| formula | symmetry | system | functional | remark | result | experimental value |
|---|---|---|---|---|---|---|
| ordered Mg0.5Zn0.5Al2O4 | R3m | - | PET-MAD-S 1.6 (machine-learned potential) | - | average volume per atom 9.4 Å3/atom | - |
| Ga1 N1 O2 Zn2 | Cmc21 | - | PBE0 | - | computed band gap E_g 3.30 eV | - |
| ordered TaZrGe0.5Si0.5 | P4mm | - | DFT-HSE06 | - | electronic density of states near the Fermi level (within about 0.2 eV) 0.480 states/eV per atom | - |
| Eu1 H1 O1 | R-3m | (0001) in-plane biaxial strain of -4.5% | PBEsol+SOC | - | net magnetization 1.99 μB/atom | - |
| Hf2Mn3Ga | R-3m | -0.5% biaxial strain in the (0001) plane | PBEsol+DMFT | - | max. long-lived d moment (PM state) 0.690 μB; largest instantaneous d-electron local moment 2.134 μB; quasiparticle mass enhancement 1.645 | - |
| scandium tungsten oxide (Sc3WO) | Pm-3m | at the lattice parameters of Sc3NbO | DFT-r2SCAN | - | electronic density of states near the Fermi level (within about 0.2 eV) 0.661 states/eV per atom; isotropically averaged Drude plasma energy 3.590 eV; ρ × λ (directional average) 16.70 10⁻¹⁶ Ω m² | - |
| ScIn2AlN4 | R-3m | +1.2% biaxial strain in the (0001) plane | DFT-PBEsol | - | computed minimum vertical band gap 1.736 eV | - |
| Ta9Sn2Pb intermetallic | C2/m | - | DFT-PBEsol | - | crystal density 15.63 g/cm^3; average nearest-neighbor distance 2.876 Å; unit cell dimension a 9.779 Å; b-axis length 6.207 Å; cell parameter along the c axis 7.385 Å; β angle of the conventional unit cell 100.8 deg | - |
| ordered Ta0.25Nb0.75N | Cm | - | PET-OMAD-S (machine-learned potential) | - | average volume per atom 10.7 Å3/atom | - |
| strontium nickel gold phosphide (Sr2NiAuP2) | P-6m2 | - | DFT-HSE06 | - | average volume per atom 21.6 Å3/atom | - |
| indium gallium aluminum arsenide (In3Ga3AlAs7) | R3m | at the lattice parameters of In3Ga3AlSb7 | SevenNet-l3i5 (machine-learned potential) | - | lowest ω_opt(Γ) (< 0 if imaginary) 26.60 cm⁻¹ | - |
| Ca1 Mg1 O6 Sr1 Te1 | Cm | - | optPBE-vdW | doubtful | harmonic mean of the directional hole effective masses 1.921 m0 | - |
| Hf2ZrS4Se2 | P3m1 | - | rVV10 | without LO-TO splitting | highest Γ-point phonon frequency 316 cm⁻¹ | - |
| TiTaNiAu intermetallic | P4mm | - | DFT-r2SCAN | - | phonon-limited basal-plane resistivity at 300 K 12.37 μΩ cm; ρ_ph(300 K) along c 27.05 μΩ cm; electron-phonon mass enhancement parameter λ 0.244; electron mean free path λ (300 K) 8.780 nm | - |
| lithium calcium arsenide (LiCaAs) | P4/nmm | - | DFT-PBEsol | - | formation energy per atom -0.70 eV/atom | - |
| yttrium scandium oxide (Y3ScO6) | R-3 | +1% uniaxial strain parallel to [11-20] | HISS | - | computed minimum vertical band gap 7.024 eV | - |
| V2Ni3 intermetallic | I4/mmm | at the lattice parameters of V2Pd3 | PET-OMat-S (machine-learned potential) | without LO-TO splitting | highest Γ-point phonon frequency 181 cm⁻¹ | - |
| yttrium indium gallium nitride (YIn2Ga2N5) | Imm2 | at the lattice parameters of ScIn2Ga2N5 | DFT-PBEsol | - | computed minimum vertical band gap 0.821 eV | - |
| SbGaSO6 | P312 | - | DFT (LDA) | - | harmonic mean of the directional hole effective masses 0.481 m0 | - |
| Mo2N | R-3m | at 4 GPa | DFT-r2SCAN | - | average volume per atom 11.8 Å3/atom | Mo2N (I41/amd) at ambient pressure: volume 11.76 Å³/atom (diffraction) |
| Pb2CdSn3S6 | C2/m | - | MS0 | - | harmonic mean of the directional hole effective masses 0.203 m0 | - |
| sodium cadmium tin selenide (Na2CdSnSe4) | I-4 | - | DFT-r2SCAN | - | electron effective mass m* 0.26 m0 | - |
| Sc3Pt2 intermetallic | P-3m1 | - | DFT-PBEsol | - | lowest ω_opt(Γ) (< 0 if imaginary) 95.09 cm⁻¹ | - |
| Fe4Al3 intermetallic | I4/mmm | - | DFT (LDA) | - | electronic density of states near the Fermi level (within about 0.2 eV) 0.733 states/eV per atom; DOS spin polarization near E_F -15.82 %; max. atomic spin moment m_s 2.101 μB | - |